MN15 predicts that zinc bismuth bromide (ZnBiBr) (space group Cmcm, #63) has a calculated E_gap of 1.41 eV.

DFT-PBEsol gives AlSc2In3N6 (space group P3m1) a G_VRH of 115.0 GPa, a Young's modulus (Voigt–Reuss–Hill average) of 289.7 GPa, a C11 of 376.9 GPa, a C12 of 128.7 GPa and a C13 of 100.7 GPa.

DFT-HSE06 gives Na2 O6 Te1 Ti1 (space group Fm3̄m, #225) a calculated E_gap of 3.56 eV.

DFT-PBEsol predicts that manganese iridium cobalt silicide (MnIrCoSi) (space group F4̄3m, #216) (pressure: 12 GPa) has a density of states within about 0.2 eV of the Fermi energy of 0.269 states/eV per atom, a mean Fermi speed of 5.488 10⁵ m/s, a spin polarization near E_F of 81.14 % and a largest atomic spin magnetic moment of 3.206 μB.

DFT-PBEsol predicts that C1 N2 Ta1 W2 (space group Cm, #8) has a density of states within about 0.2 eV of the Fermi energy of 0.303 states/eV per atom, a G_VRH of 253.1 GPa, a Young's modulus (Voigt–Reuss–Hill average) of 625.1 GPa, a direction-averaged ω_p of 4.597 eV, a mean ρ_0 × λ over crystal directions of 12.43 10⁻¹⁶ Ω m² and a ν_H of 0.235.

DFT-HSE06 predicts that ordered HfSn₀.₅Si₀.₅O₄ (space group Cmm2, #35) (with the lattice vectors of Hf₂SnTiO₈) has a calculated E_gap of 4.20 eV.

evGW@r2SCAN predicts that beryllium zinc cadmium telluride (BeZnCd₄Te₆) (space group Cm, #8) has a calculated E_gap of 2.40 eV.

DFT-HSE06 predicts that barium yttrium tantalum oxide (Ba₂YTaO₆) (space group C2/m, #12) (with the lattice vectors of Ba₂LaTaO₆) has a calculated minimum direct band gap of 4.827 eV. When unstrained Ba2YTaO6 (Fm-3m) is measured, the band gap is 4.6 eV (powder, diffuse reflectance).

r2SCAN+D3(BJ)-ATM gives Al3 Bi3 Cd2 Te3 Zn1 (space group Cm, #8) a cell volume per atom of 32.1 A^3/atom.

DFT-HSE06 predicts that ordered Mg₂LaAl₀.₅In₀.₅O (space group I4/mmm, #139) has a lowest optical phonon frequency at Γ (imaginary shown as negative) of -63.28 cm-1.

DFT-r2SCAN gives sodium strontium antimonide (NaSrSb) (space group F4̄3m, #216) an average electron effective mass of 0.67 m₀.

DFT-PBEsol gives magnesium selenide (MgSe) (space group P4₂/mnm, #136) a lowest optical phonon frequency at Γ (imaginary shown as negative) of 22.38 cm-1, a mean high-frequency relative permittivity of 4.522, a direction-averaged n(0) of 2.127 and an optical birefringence (extraordinary minus ordinary) of -0.005. Measurements on MgSe (rock salt, Fm-3m) find an electronic permittivity of 5.9 and a refractive index of 2.44 (at 589 nm).

MS1 predicts that WN2 (space group Fd-3m) (+3.6% biaxial strain in the (001) plane) has an energy relative to the unstrained structure of 21.03 meV atom⁻¹ and a mean in-plane stress (negative in compression) of 3.759 GPa.

DFT-HSE06 gives Zr₂InMg intermetallic (space group P4/mmm, #123) a density of states within about 0.2 eV of the Fermi energy of 0.753 states/eV per atom, a mean Fermi speed of 4.000 10⁵ m/s, a G_VRH of 37.11 GPa, a Young's modulus (Voigt–Reuss–Hill average) of 96.34 GPa, a C11 of 113.7 GPa and a C12 of 74.98 GPa.

DFT (LDA) predicts that scandium indium zirconium oxide (ScInZr₂O₄) (space group Cmmm, #65) has a calculated E_gap of 0.00 eV.

DFT (LDA) predicts that D03 Fe₃Ga has a lowest optical phonon frequency at Γ (imaginary shown as negative) of 212.2 cm-1.